crystal	space group	system	experiment	functional	remark	result
PdFe3(110) surface	Fm-3m, #225	8.3-Å-thick slab	-	DFT-PBEsol	-	DOS near EF (about ±0.2 eV) 0.926 states/eV per atom; spin polarisation in the vicinity of the Fermi level -64.82 %; largest on-site spin moment 2.948 Bohr magnetons
YScAl4N6	Cm, #8	-	-	MACE-MPA-0 (machine-learned potential)	-	B0 192 GPa
FeB4(010) surface	Pnnm, #58	5.3-Å-thick slab	-	DFT (LDA)	doubtful	DOS near EF (about ±0.2 eV) 0.462 states/eV per atom
CuHfZr	C2/m	-	-	DFT (r2SCAN)	doubtful: it includes the strain energy of another functional's geometry	E_form -0.1 eV per atom
ordered Hf0.5Zr0.25Ti0.25NBr	Fmm2, #42	free-standing 2D crystal, layer number N = 1	-	rev-vdW-DF2	-	directional harmonic mean hole mass ⟨1/mh*⟩⁻¹ 0.389 m0
Fe2Ni3(100) surface	C2/m, #12	3.6-Å-thick slab	-	DFT-PBEsol	doubtful: the k-mesh, or the interpolation on it, may be too coarse	DOS near EF (about ±0.2 eV) 1.035 states/eV per atom; spin polarisation in the vicinity of the Fermi level -64.51 %
TiVP2Te6	C2, #5	free-standing 2D crystal, layer number N = 1	-	DFT (LDA)	-	DOS near EF (about ±0.2 eV) 0.878 states/eV per atom; spin polarisation in the vicinity of the Fermi level 40.04 %; largest on-site spin moment 2.015 Bohr magnetons
O3-NaTiO2	R-3m	(11-20) surface, 4.5 Å film	-	DFT-PBE	-	DOS near EF (about ±0.2 eV) 0.171 states/eV per atom
ordered W0.25Mo0.75S0.75Te1.25	P1, #1	-	-	hybrid DFT (HSE06)	-	calculated largest gap near EF 0.936 eV; calculated E_LUMO − E_HOMO 0.936 eV
Nb2AsP	Imm2	Ge substituting for As, 20% Ge	-	DFT-PBEsol	-	unit cell dimension a 3.350 Å; unit-cell parameter b 3.416 Å; c lattice constant 11.44 Å; average distance from the impurity site to the 6 nearest atoms 2.606 Å; relative change in mean atomic volume 0.126 %
ordered Cd0.5Zn0.5O	P3m1, #156	N at the O position (N_O) (next to 4 Zn), 1 of 16 replaced	-	DFT-PBEsol	-	substitution energy E_sub 4.4 eV
C16 Zr2Fe	-	Mn at the Fe position (Mn_Fe), with 25% manganese	-	PBEsol+SOC	-	DOS near EF (about ±0.4 eV) 1.152 states/eV per atom
AgO	I41/a, #88	neutral native O interstitial (O_i), 32-site supercell	-	DFT-PBEsol	-	max. displacement of host atoms 0.886 Å
Heusler TiFe2Sn	-	-	volume = 13.96 Å³/atom (diffraction)	DFT-PBEsol	-	cell volume per atom 13 Å³ per atom
RuB2-type OsB2(100) surface	-	8.7-Å-thick slab	-	DFT-PBE	-	work function Φ 5.0 eV
CdCr2S4 thiospinel	-	-	ordered moment = 3 μB (normal cubic spinel, single crystal, for Cr, 2 K, SQUID magnetometry)	LAK	-	largest on-site spin moment 3.037 Bohr magnetons
NbMoSe2Te2	P-6m2	neutral Te-on-Se antisite, 24-atom cell	-	rev-vdW-DF2	-	DOS near EF (about ±0.4 eV) 0.466 states/eV per atom
ordered TiS1.5Se0.5	P3m1, #156	neutral Se vacancy (V_Se), 24-site supercell	-	optB88-vdW	doubtful	DOS near EF (about ±0.4 eV) 0.428 states/eV per atom
ordered Sn0.5Ge0.25Si0.25	P-4m2, #115	-	-	LAK	-	calculated largest gap near EF 0.600 eV; calculated E_LUMO − E_HOMO 0.600 eV
Ag(0001) surface	R-3m, #166	21.0-Å-thick slab	Ag (Fm-3m): mean surface energy = 1.14 J/m²	revPBE	doubtful: it includes the strain energy of another functional's geometry	E_surf 0.6 J m⁻²
Lu3ScS4	Pm-3m	-	-	DFT-PBE	-	B0 101 GPa
Ge2SiC	P3m1, #156	neutral Si-on-Ge antisite (Si_Ge) (next to 3 C and 1 Si), 36 atoms per supercell, pure elements as reference	-	PET-OMat-S (machine-learned potential)	-	E_form -0.4 eV
fcc Ni(311) surface	-	8.3-Å-thick slab	Ni (Fm-3m): mean surface energy = 1.86 J/m²	PET-OMat-S (machine-learned potential)	-	E_surf 2.5 J m⁻²
Li3Sb	Fm-3m	(110) surface, 13.9 Å film	Li3Sb (Fm-3m): smallest direct gap = 3.1 eV (film, optical)	DFT-PBE	-	calculated smallest direct gap 1.067 eV